DFT results

r²SCAN predicts that MnBO₃ (C2/c) has a net magnetic moment μ of 0.00 μB/atom. HSE06+D3 gives AgInSiTe₄ (I4̄) an E_f of -0.23 eV per atom. r2SCAN+U+rVV10 predicts that TlMnZrF₇ (Cmcm) has a ρ_calc of 5.37 g/cc and a signed distance to the hull of all other phases (positive above) of 0 meV/atom. r²SCAN gives KSr₃NbO₆ (R3̄c) a calculated minimum direct band gap of 3.91 eV. PBE gives NiSiF₆ (R3̄) a largest site-resolved magnetic moment of 1.70 μB, a magnetization of 0.00 T and a magnetic energy difference ΔE = E_other − E_FM (lowest-energy other order) of -1 meV per magnetic atom. r²SCAN gives CsRbAgF₆ (I4̄m2) a V/N of 19.3 Å^3/atom. r2SCAN+rVV10 gives RbMn₂ScTe₄ (Fmm2) a largest site-resolved magnetic moment of 4.33 μB, a magnetization of 0.00 T and a magnetic energy difference ΔE = E_other − E_FM (lowest-energy other order) of -57 meV per magnetic atom. PBE gives Sc2Rh5GaB2 (P4/mbm) a V/N of 13.4 Å^3/atom. Experimentally, it has a volume of 13.06 Å³/atom (diffraction). r2SCAN+U+rVV10 predicts that MnFeCl₆ (P1) has a calculated minimum direct band gap of 0.90 eV. r2SCAN+rVV10 predicts that K₂FeSe₂ (Ibam) has a ρ_calc of 3.43 g/cc, a signed distance to the hull of all other phases (positive above) of 5 meV/atom and a cohesion energy of 3.48 eV per atom. PBE gives TaOF3 (Cmcm) a V/N of 15.6 Å^3/atom. r²SCAN predicts that K₂Ba₄W₂O₁₁ (P1) has a calculated band gap of 3.48 eV. r²SCAN gives CoFeSe₄ (P2/m) (no spin) a ρ_calc of 7.12 g/cc, a cohesion energy of 3.52 eV per atom and a DOS at E_F of 0.698 per eV per atom. HSE06 predicts that Li₄BN₂(N₃) (Cmmm) has a calculated band gap of 3.25 eV. r2SCAN+rVV10 gives CsBa₇Ge₃Bi (Pm) a shear elastic modulus of 12 GPa and a Young's modulus (Y) of 30 GPa. r²SCAN gives Nb₅B₁₂ (R3̄m) (no spin) a ρ_calc of 6.11 g/cc, a cohesion energy of 6.98 eV per atom and a DOS at E_F of 0.125 per eV per atom. derived from G0W0 with the Bethe-Salpeter equation (from r2SCAN) predicts that LiAl₂NbO₆ (R3) has a calculated absolute offset of the optical energy gap from 5.2 eV of 0.27 eV. PBEsol gives Ti2V3Cu (R-3m) a ρ_calc of 6.17 g/cc and a DOS at E_F of 1.12 per eV per atom. r²SCAN gives Ba₂NiTeO₆ (Fm3̄m) a calculated minimum direct band gap of 1.93 eV. r²SCAN predicts that Ca₂AlCl₇ (C2) has an ion-clamped dielectric constant (r²SCAN) of 2.59. r2SCAN+rVV10 gives In₂Po₂Te (Imm2) a ρ_calc of 6.84 g/cc, a signed distance to the hull of all other phases (positive above) of 8 meV/atom and a cohesion energy of 2.84 eV per atom. HSE06 predicts that Lu₂ThS₄ (P2/m) has a V/N of 23.8 Å^3/atom. HSE06 gives Be₂B₂O₅ (C2/c) a calculated minimum direct band gap of 8.46 eV. r2SCAN+U, at 300 K with vibrations predicts that Cs₂NaMoF₆ (Fm3̄m) has an atomic volume at 300 K with phonon contributions (r2SCAN+U) of 17.83 Å^3/atom.